Computed values

[BEEF-vdW] Rb2Na2MgZn3As4 [Fmm2, orthorhombic], pressurized to 4.5 GPa: mean atomic volume = 22.8 Å³/atom
[HSEsol] SbTe5 [P2/m, monoclinic], +3% isotropic strain within the (001) plane: mean atomic volume = 31.8 Å³/atom
[r2SCAN] GeSi7 [P-4m2]: mean atomic volume = 20.4 Å³/atom
[EAM (force field)] MoCo3 [Pm-3m]: mean atomic volume = 12.3 Å³/atom; vs experiment: MoCo3 (P63/mmc): volume 11.69 Å³/atom (diffraction)
[r2SCAN] In2SnGeS4 [P2/m]: mean atomic volume = 22.2 Å³/atom
[HSE06] BeHgZnSe3 [Imm2, orthorhombic]: mean atomic volume = 22.8 Å³/atom
[SCAN+rVV10] W2TiSi2C5 [P3m1]: mean atomic volume = 11.8 Å³/atom
[rVV10] Cu2SnGeO6 [Pmm2, orthorhombic] (remark: not the ground state): mean atomic volume = 12.6 Å³/atom
[HSE06] RbCs2TeH [P4/mmm, tetragonal]: mean atomic volume = 39.9 Å³/atom
[HISS] L21 YPd2In: mean atomic volume = 19.3 Å³/atom
[BEEF-vdW] Ti2ZrMoC4 [Pmmm, orthorhombic]: mean atomic volume = 10.9 Å³/atom
[GFN1-xTB (tight binding)] ordered Ge0.25Sn0.625Si0.125 [Cmm2, orthorhombic] (remark: doubtful: it relaxed to a cell whose proportions differ from the given one's by over 8%): mean atomic volume = 30.2 Å³/atom